DFT-PBEsol run on YCoSi2 (Cmcm) finished: E_f = -0.83 eV per atom
DFT (r2SCAN) run on pentalithium aluminate (I-42m) finished: E_f = -2.28 eV per atom
r2SCAN+D4 run on Sc2SbS3Br3 (P21/m) finished: E_f = -1.54 eV per atom
r2SCAN+rVV10 run on barium nitride (R-3c) finished: E_f = -0.57 eV per atom [expt.: Ba3N2 (phase not stated): formation enthalpy -363 kJ/mol (298 K)]
DFT (r2SCAN) run on La4Te3I (C2/m) finished: volume = 37.1 A^3/atom
r2SCAN+U run on RbNiPdF5 (Pmmm) finished: calculated electronic band gap = 1.57 eV
PBEsol+DMFT at 600 K, paramagnetic run on manganese bromide (P-3m1), double counting: following, kelvin: 600 finished: paramagnetic DMFT band gap = 4.4 eV, maximum persistent local moment μ_loc (one Cartesian component, paramagnetic DMFT) = 4.9 μ_B, maximum root-mean-square z component of the instantaneous local moment in DMFT = 4.87 μ_B [expt.: MnBr2 (P-3m1): band gap 4.4 eV (film, 1 layer, 1.7 K, scanning tunnelling spectroscopy)]
r2SCAN+U run on NaMn2O4 (C2/m) finished: volume = 10.1 A^3/atom